NaInHfF6 (space group P312, No. 149), under biaxial strain of +1% in the (10-10) plane
functional: HSE06
theoretical minimum vertical band gap: 5.623 eV
E_strain: 0.061 meV per atom
half-trace of the in-plane stress tensor (compression negative): 0.273 GPa

C14H18Br2At2N2 (space group P-1)
functional: r2SCAN0
theoretical minimum vertical band gap: 4.276 eV

AlGa2N3 (space group Cmc21, No. 36), keeping the AlIn2N3 lattice
functional: HSEsol
theoretical minimum vertical band gap: 2.339 eV
experiment: AlGa2N3 (alloy, P63mc): band gap 4.09 eV (film, photoluminescence peak)

C6H5ClN2 (space group P-1, No. 2)
functional: HSE06+D3(BJ)
theoretical minimum vertical band gap: 3.555 eV

C8H2Cl4O4 (space group C2/m, No. 12)
functional: HSEsol
theoretical minimum vertical band gap: 4.538 eV

LaMoN3 (space group Ama2), on the lattice of YMoN3
functional: WC
theoretical minimum vertical band gap: 1.162 eV

WMoSe4 (space group Cmm2, No. 35)
functional: HSE06
theoretical minimum vertical band gap: 1.889 eV
experiment: WMoSe4 (alloy, P63/mmc): smallest direct gap 1.56 eV (optical absorption at room temperature)

CsNaCd2Sb2 (space group P-3m1, No. 164)
functional: HSE06
theoretical minimum vertical band gap: 0.470 eV

2H-InAs
functional: PBE0
theoretical minimum vertical band gap: 1.099 eV
experiment: InAs (wurtzite, P63mc): band gap 0.44 eV (nanostructure, 300 K, polarized photocurrent spectroscopy)

Cd2Pb3S3Se2 (space group Imm2), on the lattice of Cd2Hg3S3Se2
functional: PBEsol
theoretical minimum vertical band gap: 0.308 eV

LiCdI3 (space group C2/m), +0.8% uniaxial strain along [100]
functional: HSE06+D3
theoretical minimum vertical band gap: 3.639 eV

wolframite-type ScTaO4 (space group P2/c, No. 13), uniaxially strained by -2.4% along [010]
functional: M06-HF
theoretical minimum vertical band gap: 12.86 eV